DFT results

compound	symmetry	system	method	remark	result	experimental value
Ag2InAsTe4	I-4, #82	P dopant on an As site, 1 out of 4	WC	-	calculated largest energy gap near the Fermi level 0.449 eV; calculated HOMO-LUMO gap 0.449 eV	-
Na2Pd3O4	Immm	Fe substituting for Pd (site 2 of 2), 1 in 12	HSE12	-	calculated largest energy gap near the Fermi level 2.469 eV; calculated HOMO-LUMO gap 2.469 eV; total spin moment per cell 4 Bohr magnetons; largest atomic spin magnetic moment 3.578 Bohr magnetons	-
ordered YSc1.5In0.5N3	P2/m, #10	neutral antisite Sc on the Y sublattice, supercell of 24 atoms	MS2	-	calculated largest energy gap near the Fermi level 0.884 eV; calculated HOMO-LUMO gap 0.884 eV	-
Cs4Cu2SbBi	Amm2	-	r2SCAN+D4	-	calculated largest energy gap near the Fermi level 1.323 eV; calculated HOMO-LUMO gap 1.323 eV	-
K2AgAs	Cmcm, #63	-	GW (G0W0@r2SCAN)	-	calculated largest energy gap near the Fermi level 1.866 eV; calculated HOMO-LUMO gap 1.866 eV	-
HInO2	P213, #198	neutral In monovacancy, supercell of 64 atoms	PBE0	-	calculated largest energy gap near the Fermi level 3.600 eV; calculated HOMO-LUMO gap 3.600 eV; total spin moment per cell 3 Bohr magnetons; largest atomic spin magnetic moment 0.817 Bohr magnetons	HInO2 (Pmn21): optical gap = 3.7 eV (at an unstated temperature, by diffuse reflectance, on a powder)
BaLaAuTe3	Cmcm, #63	neutral antisite Au on the La sublattice, supercell of 36 atoms	HSE	-	calculated largest energy gap near the Fermi level 1.244 eV; calculated HOMO-LUMO gap 0.000 eV	-
Ba2CuTeO6	I4/mmm, #139	-	r2SCANh	-	calculated largest energy gap near the Fermi level 1.760 eV; calculated HOMO-LUMO gap 1.760 eV; largest atomic spin magnetic moment 0.761 Bohr magnetons	-
orthorhombic Cu2ZnSiS4	-	Ta dopant on a Zn site, 1 out of 4	AM05	-	calculated largest energy gap near the Fermi level 0.947 eV; calculated HOMO-LUMO gap 0.028 eV	undoped Cu2ZnSiS4 (wurtz-stannite, Pmn21): band gap = 3.1 eV (indirect, E parallel to c, extrapolated to 0 K)
WO3	Pm-3m, #221	Te dopant on a W site, 1 out of 8	r2SCAN0	-	calculated largest energy gap near the Fermi level 2.642 eV; calculated HOMO-LUMO gap 2.642 eV	undoped WO3 (phase not stated): band gap = 2.7 eV (indirect, approximate)
rhombohedral As2Te3	-	Lu dopant on a Te site (3-fold site), 1 out of 21	HSE06+D3(BJ)	-	calculated largest energy gap near the Fermi level 0.710 eV; calculated HOMO-LUMO gap 0.000 eV	undoped As2Te3 (monoclinic, C2/m): band gap = 1.0 eV (0 K)
Ba2TlNbO6	R-3	neutral O vacancy, 30-atom cell	DD-r2SCANH	-	calculated largest energy gap near the Fermi level 3.532 eV; calculated HOMO-LUMO gap 3.532 eV	-
Hf2Zr2VS10	C2/m, #12	Ga dopant on a Zr site, 1 out of 4	ωB97X	-	calculated largest energy gap near the Fermi level 6.311 eV; calculated HOMO-LUMO gap 6.311 eV; total spin moment per cell 1 Bohr magnetons; largest atomic spin magnetic moment 1.106 Bohr magnetons	-
In3Ga3SSe5	-	Pb dopant on a Ga site (next to 1 In, 2 S and 1 Se) in a sheet, 1 out of 9	HSE	-	calculated largest energy gap near the Fermi level 1.202 eV; calculated HOMO-LUMO gap 0.000 eV	-
ordered CdSe0.5Te0.5	Cm, #8	I dopant on a Se site (site 4 of 4), 1 out of 8	GGA-PBEsol	-	calculated largest energy gap near the Fermi level 0.214 eV; calculated HOMO-LUMO gap 0.000 eV	-
stannite-type Cu2CdSnS4	-	Bi dopant on a Cd site, 1 out of 4	r²SCAN	-	calculated largest energy gap near the Fermi level 0.346 eV; calculated HOMO-LUMO gap 0.000 eV	undoped Cu2CdSnS4 (stannite, I-42m): band gap = 1.24 eV (300 K, direct, average or recommended value)
CaGe2O5	P-1, #2	B dopant on a Ge site (site 1 of 3), 1 out of 8	HSE	doubtful	calculated largest energy gap near the Fermi level 2.269 eV	-
MgPb2Se3	P-3m1, #164	I dopant on a Se site (next to 6 Pb), 1 out of 12	HSE	-	calculated largest energy gap near the Fermi level 0.642 eV; calculated HOMO-LUMO gap 0.000 eV	-
SrZnB2O5	C2	neutral B interstitial, 27-atom cell	GGA-PBEsol	-	calculated largest energy gap near the Fermi level 1.147 eV; calculated HOMO-LUMO gap 0.326 eV	-
As2S5	C2/c	Se substituting for S (site 2 of 3), 1 in 20	GW (G0W0@r2SCAN)	-	calculated largest energy gap near the Fermi level 2.264 eV; calculated HOMO-LUMO gap 2.264 eV	undoped As2S5 (amorphous): optical gap = 2.2 eV (optical absorption edge)
Cs2NiCl5	I4mm, #107	neutral Cl monovacancy (site 1 of 2), supercell of 32 atoms	r²SCAN	-	calculated largest energy gap near the Fermi level 0.484 eV; calculated HOMO-LUMO gap 0.000 eV	-
ordered In0.25Ga0.25Al0.5N	I-42m, #121	-	r2SCAN+D3(BJ)	-	calculated largest energy gap near the Fermi level 2.430 eV; calculated HOMO-LUMO gap 2.430 eV	-
zinc-blende SiGe	F-43m	Nb substituting for Si, 1 in 27	HSE	doubtful	calculated largest energy gap near the Fermi level 0.685 eV; calculated HOMO-LUMO gap 0.685 eV	Si0.5Ge0.5 (alloy, amorphous): optical gap = 1.45 eV (film, hydrogenated a-Si,Ge:H, about 50 at.% Ge, glow discharge, Tauc plot)
LiSc2NbO6	R3, #146	Pb dopant on a Li site, 1 out of 4	HSE	-	calculated largest energy gap near the Fermi level 2.346 eV; calculated HOMO-LUMO gap 1.472 eV; total spin moment per cell 1 Bohr magnetons; largest atomic spin magnetic moment 0.454 Bohr magnetons	-
tetradymite Bi2Te2S	-	-	HSEsol+SOC	-	calculated largest energy gap near the Fermi level 0.247 eV; calculated HOMO-LUMO gap 0.247 eV	band gap = 0.22 eV (polycrystal, from the Seebeck coefficient against temperature)
ordered Mg0.5Zn0.5Ga2O4	C2/m, #12	Si dopant on a Ga site (4-fold site), 1 out of 8	BEEF-vdW	-	calculated largest energy gap near the Fermi level 1.736 eV; calculated HOMO-LUMO gap 0.000 eV	undoped Mg0.5Zn0.5Ga2O4 (alloy, Fd-3m): band gap = 4.75 eV (optical absorption)
SrBi2S4	R-3m, #166	Sb dopant on a Bi site, 1 out of 8	r2SCAN+D3(BJ)	-	calculated largest energy gap near the Fermi level 1.342 eV; calculated HOMO-LUMO gap 1.342 eV	-
Pb4S3Te	Cm	neutral H interstitial, 32-atom cell	HSE	-	calculated largest energy gap near the Fermi level 0.562 eV; calculated HOMO-LUMO gap 0.000 eV	-
ordered In0.375Ga0.625P0.875Sb0.125	Pm, #6	Ti dopant on an In site (site 2 of 3), 1 out of 6	HSE	-	calculated largest energy gap near the Fermi level 0.937 eV; calculated HOMO-LUMO gap 0.937 eV; total spin moment per cell 1 Bohr magnetons; largest atomic spin magnetic moment 0.844 Bohr magnetons	-
hexagonal InGaO3	-	Al dopant on a Ga site, 25% Al doping	HSE	-	calculated largest energy gap near the Fermi level 3.328 eV; calculated HOMO-LUMO gap 3.328 eV	undoped InGaO3 (β-Ga2O3 type, C2/m): band gap = 3.3 eV (approximate)
Rb6Zn3PTe5	P-1, #2	two widely spaced dopants	GGA-PBEsol	-	calculated largest energy gap near the Fermi level 1.563 eV; calculated HOMO-LUMO gap 0.000 eV	-
CaCO3-IIIb	P-1	neutral Ca vacancy (8-fold site), 40-atom cell	HSE	-	calculated largest energy gap near the Fermi level 5.973 eV; calculated HOMO-LUMO gap 0.064 eV; total spin moment per cell 2 Bohr magnetons; largest atomic spin magnetic moment 0.310 Bohr magnetons	-